Task: estimate the PET-OMat-S (machine-learned potential) result for HgZnAl6 (space group P4/mmm).
Answer: atomic volume 17.5 Å³/atom

Task: estimate the DFT (PBE) result for Sc4In3N7 (space group C2/m) (uniaxial [010] strain of +1%).
Answer: atomic volume 12.2 Å³/atom

Task: estimate the DFT (PBEsol) result for ScAs2AlO6 (space group R3) (at 7.5 GPa).
Answer: atomic volume 11.7 Å³/atom

Q: What does MACE-MPA-0 (machine-learned potential) give for Cr2NbN3 (space group Immm)?
A: The atomic volume is 9.5 Å³/atom.

Measurements on VO2 (P21/c) find a volume of 9.84 Å³/atom (diffraction).
Task: estimate the PET-OMat-S (machine-learned potential) result for VO2 (space group Pnma).
Answer: atomic volume 16.3 Å³/atom

Task: estimate the DFT (PBEsol) result for Hf2TiVO8 (space group C2/m).
Answer: atomic volume 11.2 Å³/atom

Q: What does MACE-MPA-0+D3(BJ) (machine-learned potential) give for K2CuBiCl6 (space group Fm-3m)?
A: The atomic volume is 27.9 Å³/atom.

Q: What does DFT-LDA give for MgZnF4 (space group Cmmm)?
A: The atomic volume is 10.7 Å³/atom.

Q: What does PET-MAD-S 1.6+D3(BJ) (machine-learned potential) give for PbZnSe2 (space group P3m1)?
A: The atomic volume is 29.4 Å³/atom.

Q: What does DFT (PBEsol) give for ZnSnN2 (space group P-6m2) (-1% uniaxial strain along [1-100])?
A: The atomic volume is 12.8 Å³/atom.

Task: estimate the DFT (PBE) result for In3BSb4 (space group Pm).
Answer: atomic volume 31.2 Å³/atom

Task: estimate the DFT-LDA result for Si2GeSn (space group R3m) (uniaxial [11-20] strain of -0.5%).
Answer: atomic volume 23.4 Å³/atom

Task: estimate the r2SCAN meta-GGA result for Sn3SiGe4 (space group Cm) ((001) in-plane biaxial strain of +0.5%).
Answer: atomic volume 27.0 Å³/atom

When ScIn3 (Pm-3m) is measured, the volume is 22.18 Å³/atom (diffraction).
Task: estimate the DFT (PBEsol) result for AuCu3-type ScIn3 (space group Pm-3m).
Answer: atomic volume 22.0 Å³/atom

Q: What does r2SCAN meta-GGA give for Co3PbC (space group Pm-3m) (remark: doubtful)?
A: The atomic volume is 11.8 Å³/atom.

Q: What does r²SCAN+D3(BJ) give for Mo2SeTe3 (space group Pm)?
A: The atomic volume is 24.5 Å³/atom.

Q: What does DFT (PBE) give for NaInO2 (space group R-3m)?
A: The atomic volume is 12.9 Å³/atom.

Task: estimate the DFT-LDA result for ZrTiGe2 (space group R-3m).
Answer: atomic volume 17.8 Å³/atom

Q: What does PBE+D4 give for InBP2 (space group P-4m2) ((001) in-plane biaxial strain of +2%)?
A: The atomic volume is 18.0 Å³/atom.

Measurements on NaCuO (I4/m) find a volume of 15.31 Å³/atom (diffraction).
Task: estimate the WC result for NaCuO (space group P4/mmm).
Answer: atomic volume 13.9 Å³/atom

Task: estimate the PET-OMat-S (machine-learned potential) result for TaNbC2 (space group P-3m1).
Answer: atomic volume 11.3 Å³/atom

Task: estimate the DFT (PBE) result for η-Cu2In (space group P63/mmc).
Answer: atomic volume 15.5 Å³/atom

Q: What does PBE+U give for Sr3MnGe2O9 (space group C2/c)?
A: The atomic volume is 16.6 Å³/atom.

Q: What does DFT (PBEsol) give for HfNbN2 (space group P-6m2) (uniaxial [11-20] strain of +2%)?
A: The atomic volume is 11.0 Å³/atom.